First-principles data

PBEsol predicts that LiCuMn4S8 (space group F-43m) has a volume of 15.8 Å³ per atom.
PBE+D3(BJ) gives W₃MoSe₄Te₄ (space group Pmm2) (-1% [001] uniaxial strain) a volume of 22.1 Å³ per atom.
MACE-MPA-0 (machine-learned potential) gives MgDy (space group Pm3̄m) a volume of 27.3 Å³ per atom. Experimentally, MgDy (Pm-3m) has a volume of 27.13 Å³/atom (diffraction).
PBE+D2 gives CdZrCSe (space group P3m1) a volume of 22.1 Å³ per atom.
PBE predicts that GaTaCGe (space group P3m1) (+2% isotropic strain within the (0001) plane) has a volume of 17.9 Å³ per atom.
r²SCAN predicts that GaPO₄ (space group I4̄) has a volume of 14.9 Å³ per atom. In experiments on GaPO4 (P3121), the volume is 12.60 Å³/atom (173 K, diffraction).
MACE-MPA-0 (machine-learned potential) gives FePb₂TaO₆ (space group C2/m) a volume of 13.3 Å³ per atom.
r²SCAN predicts that CdHg₂Zn₂S₅ (space group Imm2) (+0.75% isotropic strain within the (010) plane) has a volume of 23.3 Å³ per atom.
PET-OMat-S (machine-learned potential) gives InGa₃Sb₄ (space group Amm2) a volume of 31.7 Å³ per atom.
PET-OMAD-S (machine-learned potential) gives CsCl-type RhAl (P = 6 GPa) a volume of 12.7 Å³ per atom.
PBE predicts that KLaSn₂O₆ (space group Amm2) (-2% isotropic strain within the (010) plane) has a volume of 13.5 Å³ per atom.
PBEsol gives Ni₄GeSi₃ (space group Pm) (+2% [010] uniaxial strain) a volume of 12.2 Å³ per atom.
LDA gives Ru (space group Fm-3m) a volume of 13.2 Å³ per atom. In experiments on Ru (P63/mmc), the volume is 13.55 Å³/atom (diffraction).
PET-OMat-S (machine-learned potential) gives HfZrCrN₃ (space group P3m1) a volume of 10.8 Å³ per atom.
r²SCAN gives B1 SrS (+3% [001] uniaxial strain) a volume of 28.2 Å³ per atom. Experiment gives unstrained SrS (Fm-3m) a volume of 27.26 Å³/atom (diffraction).
PBE predicts that SrBaZr₂O₆ (space group Fm3̄m) has a volume of 14.8 Å³ per atom.
PET-OMAD-S (machine-learned potential) predicts that Pb₆S₅Se (space group C2/m) (P = 2 GPa) has a volume of 25.3 Å³ per atom.
PBEsol predicts that TiVCo₂Si₂ (space group P2₁/m) has a volume of 12.2 Å³ per atom.
SevenNet-0 (machine-learned potential) gives α-PbO2-type GeO₂ (space group Pbcn) a volume of 9.5 Å³ per atom. In the lab, GeO2 (P42/mnm) shows a volume of 9.20 Å³/atom (diffraction).
WC gives LaScO3 (space group P3m1) a volume of 13.6 Å³ per atom. As measured, LaScO3 (Pnma) has a volume of 13.31 Å³/atom (diffraction).
PET-OMat-S (machine-learned potential) gives PbSiC2 (space group P3m1) (-1% biaxial strain in the (10-10) plane) a volume of 14.2 Å³ per atom.
r2SCAN+rVV10 predicts that Cr2OSI2 (space group Pmm2) (at 2 GPa) has a volume of 22.0 Å³ per atom.
rev-vdW-DF2 gives Sn₂Si₄C₃Ge₃ (space group P3m1) (P = 4 GPa) a volume of 15.9 Å³ per atom.
PBEsol gives InGaAlSb₃ (space group P1) (Cm-ordered, unlike-pair fraction 71%) a volume of 30.7 Å³ per atom.